Calculated properties

YAu3B2 (P6/mmm) was studied in r2SCAN, where its formation energy equals 0.14 eV/atom.
C3H6S (P21/c) (at 1.5 GPa) was studied in r2SCAN+D3(BJ), where its hole mass (harmonic mean over directions) equals 2.243 m_e.
Within PBEsol, Cd4Te3Se (No. 215) ((001) in-plane biaxial strain of -0.8%) is found to have a calculated smallest direct gap of 0.517 eV.
Within HSE06+D3(BJ), CdI2 (R-3m) is found to have a calculated band gap of 3.20 eV. When CdI2 (P63mc) is measured, the band gap is 3.2 eV (an indirect gap, at an unstated temperature, by optical absorption, on a single crystal).
Pb4GeS2Se3 (No. 166) was studied in PBE0, where its volume equals 26.8 Å³/atom.
Within r2SCAN, Ga5FeLa (No. 123) (remark: not the ground state; doubtful) is found to have a density of 6.932 g/cm³, a mean distance to the nearest neighbour of 2.649 Å, a lattice constant a of 4.307 Å, a lattice constant c of 7.017 Å and a mean distance from the Fe site to its 8 nearest neighbours of 2.490 Å.
Within HSE06, Rh4Pt (No. 87) is found to have a density of states within about 0.2 eV of the Fermi level of 0.954 states/eV per atom, a shear modulus (Hill average) of 151.7 GPa, a Young's modulus (Hill average) of 387.6 GPa, an elastic constant C11 of 469.9 GPa, an elastic constant C12 of 190.3 GPa and an elastic constant C13 of 209.5 GPa.
Within HSE06, SrBi2TiO6 (R3) (at 6 GPa) is found to have a calculated band gap of 3.96 eV.
IrNiFe2Ge8 (No. 71) was studied in r2SCAN, where its volume equals 17.6 Å³/atom.
HfRu6Sn (P4/mmm) was studied in PBEsol+SOC, where its density of states within about 0.2 eV of the Fermi level equals 1.346 states/eV per atom.
Within PBEsol, RuTiZrPb3O9 (No. 38) is found to have a density of states within about 0.4 eV of the Fermi level of 0.221 states/eV per atom, a spin polarisation near the Fermi level of -28.96 % and a largest spin moment on one atom of 1.065 μB.
C12H12F4CuN2 (P-1) was studied in HSE06+D3(BJ), where its calculated band gap equals 3.24 eV.